First-principles data

r2SCAN+rVV10 gives LiGdGe30Te24Se8 in Cm an E_form of -0.15 eV/atom. DFT (r2SCAN) gives Tm2CuAl in P4/mmm an E_form of -0.37 eV/atom. HSE06+D3 gives anti-CdCl2-type Cs2O in R-3m an E_form of -1.10 eV/atom. In experiments on it, the formation enthalpy is -345.9 kJ/mol (298 K, thermochemical tables). HSE06+D3 predicts that chalcopyrite AgGaS2 has an E_form of -0.63 eV/atom. Experimentally, it has a formation enthalpy of -302.8 kJ/mol (298 K, EMF). DFT (r2SCAN) gives ScGa3N4 in Pmn2_1 an E_form of -0.91 eV/atom. DFT (r2SCAN) gives CaSb2O4 in P2_1/m an E_form of -2.02 eV/atom. DFT (r2SCAN) predicts that Lu2Al2S2F7 in I4/mmm has an E_form of -3.42 eV/atom. r2SCAN+rVV10 predicts that NdNiB in P4/nmm has an E_form of -0.40 eV/atom. DFT (r2SCAN) predicts that η-Mn3N2 has an E_form of -0.58 eV/atom. Experiment gives it a formation enthalpy of -204.2 kJ/mol (tetragonal). r2SCAN+U+rVV10 predicts that Ni2V4MoO15 in C2/m has an E_form of -2.03 eV/atom. r2SCANh predicts that CsLaTe4 in P4/nbm has an E_form of -1.27 eV/atom. hybrid DFT (HSE06) gives Sn2GeO6 in Pbcn an E_form of -1.65 eV/atom.